We ran LDA on the Cu1 Ni1(11-20) surface [P-6m2] (7.4 Å film) and found that its work function is 4.92 eV.
When an As(Si) center in MnP-type PtSi (1 in 16) is calculated with PBE, the density of states within about 0.4 eV of the Fermi level is 0.281 states/eV per atom.
In experiments on AlN (P63mc), the volume is 10.43 Å³/atom (diffraction). We ran SevenNet-0 (machine-learned potential) on wurtzite AlN and found that its volume is 10.6 Å³/atom.
We ran PBEsol on Al2 Fe1 Mn1 Sn2 [P-4m2] and found that its density of states within about 0.2 eV of the Fermi level is 0.741 states/eV per atom, its spin polarisation near the Fermi level is -56.31 % and its largest spin moment on one atom is 2.041 μB.
When a nanosheet of Mo1 S1 Se1 [P-3m1] (1 layer) is calculated with PBE+D3(BJ), the mean distance to the nearest neighbour is 2.447 Å, the height between the outermost atoms is 3.245 Å and the lattice constant a is 3.216 Å.
When the Cr1 Mn1 Se2(10-10) surface [P-3m1] (6.6 Å film) is calculated with PBE (remark: not the ground state), the net magnetic moment is 1.98 μB/atom.
We ran LDA on a neutral H(i) center in Al1 O6 Sc1 Y2 [P-6m2] (30-atom cell) and found that its theoretical widest gap near the Fermi level is 1.829 eV and its theoretical gap between filled and empty levels is 0.208 eV.
We ran PBE on a nanosheet of Si1 Sn1 Te1 [P4/nmm] (1 layer) and found that its work function is 5.08 eV.